orthorhombic Ca₂Ga₂O₅ (space group Ima2, No. 46) | DFT-PBEsol | threshold energy for strong absorption (10 per micrometer): 4.295 eV | optical reflectivity at a wavelength of 589 nm: 12.27 % | optical constant n at 589 nm: 2.078 | extinction coefficient at 589 nm: 0.000 | optical constant n at 193 nm: 2.426 | extinction coefficient at 193 nm: 0.762
tetragonal CdGa₂Te₄ (cadmium gallium telluride) (space group P4̄2m, No. 111) | DFT-HSE06 | threshold energy for strong absorption (10 per micrometer): 2.394 eV | optical reflectivity at a wavelength of 589 nm: 29.50 % | optical constant n at 589 nm: 3.346 | extinction coefficient at 589 nm: 0.307 | optical constant n at 193 nm: 1.779 | extinction coefficient at 193 nm: 2.397 [experiment: CdGa2Te4 (I-4): refractive index 3 (spectroscopic ellipsometry)]
hexagonal CuAlSe₂ (copper aluminium diselenide) (space group P6₃/mmc, No. 194) | DFT-PBEsol | threshold energy for strong absorption (10 per micrometer): 2.333 eV | optical reflectivity at a wavelength of 589 nm: 30.70 % | optical constant n at 589 nm: 3.459 | extinction coefficient at 589 nm: 0.291 | optical constant n at 193 nm: 1.932 | extinction coefficient at 193 nm: 2.295 [experiment: CuAlSe2 (chalcopyrite, I-42d): refractive index 2.6]